Calculations on tetragonal CuFe4NiPd2 (space group #123) with PBEsol+SOC yield a magnetization M of 1.5 Bohr magnetons per atom.
With HSE06, we obtain for orthorhombic Ni4PdPt3 (space group #25) a magnetization M of 0.7 Bohr magnetons per atom.
Experiment gives unstrained GdInNi4 (F-43m) a saturation moment per atom of 1.15 μB (powder, 2 K, SQUID magnetometry). Calculations on cubic GdInNi4 (space group #216) (on the lattice of UNi4In) with MGGAC yield a magnetization M of 1.1 Bohr magnetons per atom.
With optB88-vdW, we obtain for CrTa2CN2 (space group I4/mmm) a magnetization M of 0.3 Bohr magnetons per atom.
Calculations on cubic Co2U (space group #227) with PBEsol yield a magnetization M of 0.2 Bohr magnetons per atom.
With PBEsol+SOC, we obtain for monoclinic Co3FeSi2 (space group #12) (at 10 GPa) a magnetization M of 0.6 Bohr magnetons per atom.
With LDA, we obtain for trigonal Ba3FeO6Sb2 (space group #164) a magnetization M of 0.3 Bohr magnetons per atom.
With v2-sregTM, we obtain for rhombohedral Ru9ScY2 (space group #166) a magnetization M of 0.2 Bohr magnetons per atom.
Calculations on tetragonal CaFe2Si2 (space group #139) with PBEsol+SOC yield a magnetization M of 0.3 Bohr magnetons per atom.
With r2SCAN-L, we obtain for tetragonal Cu2MnPt (space group #139) (spins up-up-down) a magnetization M of 0.4 Bohr magnetons per atom.
With MGGAC, we obtain for tetragonal Fe4MnV5 (space group #123) (remark: doubtful) a magnetization M of 0.3 Bohr magnetons per atom.
With PBEsol+SOC, we obtain for trigonal CsMoO6S (space group #149) a magnetization M of 0.1 Bohr magnetons per atom.